According to r2SCAN+rVV10, Sn3O5Te (P2/m, No. 10) has a volume of 15.7 Å³/atom. At the r2SCAN level, Ga3Mn5Ge2 (Cmcm, No. 63) shows a volume of 15.3 Å³/atom. According to r2SCAN+rVV10, BiMoS3 (P3) (no spin) has a volume of 23.4 Å³/atom. According to r2SCAN, InSc4N5 (I4/mmm, No. 139) has a volume of 13.2 Å³/atom. At the r2SCAN+rVV10 level, Rh2ZnSiS6 (P21/c, No. 14) shows a volume of 17.9 Å³/atom. According to r2SCAN+rVV10, NiIrTaTe2 (P63mc) has a volume of 21.2 Å³/atom. According to r2SCAN, IrFe2MnB2 (I41md, No. 109) has a volume of 10.2 Å³/atom. At the r2SCAN level, Ru7C (R-3m) (no spin) shows a volume of 12.6 Å³/atom. According to r2SCAN+U, NdFeO3 (Pnma) has a volume of 11.9 Å³/atom. When it is measured, the volume is 11.82 Å³/atom (293 K, diffraction). According to r2SCAN, Y3Co13Al2 (Cmmm) has a volume of 14.2 Å³/atom. According to r2SCAN+U, Tc4MoW3Cu8O24 (R-3, No. 148) has a volume of 10.6 Å³/atom. According to r2SCAN, BiSr3O5 (Cc, No. 9) has a volume of 17.4 Å³/atom. According to r2SCAN+U, La2Cr2O5 (P42/m) has a volume of 14.0 Å³/atom. According to r2SCAN, ZnMo3O7 (R3) has a volume of 11.2 Å³/atom. At the r2SCAN+U level, MgMnScO4 (P31m) shows a volume of 11.3 Å³/atom. According to r2SCAN, AgNiCa2 (Pnma, No. 62) has a volume of 24.9 Å³/atom. According to r2SCAN, TaIn2O5 (Immm, No. 71) has a volume of 14.9 Å³/atom. According to r2SCAN, Zn4CO (P1, No. 1) has a volume of 13.6 Å³/atom. At the r2SCAN+rVV10 level, TaRuBiO7 (P21, No. 4) shows a volume of 12.9 Å³/atom. According to r2SCAN, CoFe3Y2Si4 (P-4m2, No. 115) has a volume of 15.1 Å³/atom. According to r2SCAN+U+rVV10, VSnF4 (P63/mmc, No. 194) has a volume of 13.3 Å³/atom. At the r2SCAN level, Tl4O4C (P-3m1, No. 164) shows a volume of 24.1 Å³/atom. According to r2SCAN+rVV10, xenon(II) bromide (XeBr2) (Imma, No. 74) has a volume of 42.5 Å³/atom. At the r2SCAN+U level, VAl2Li2O5 (R3m, No. 160) shows a volume of 8.5 Å³/atom.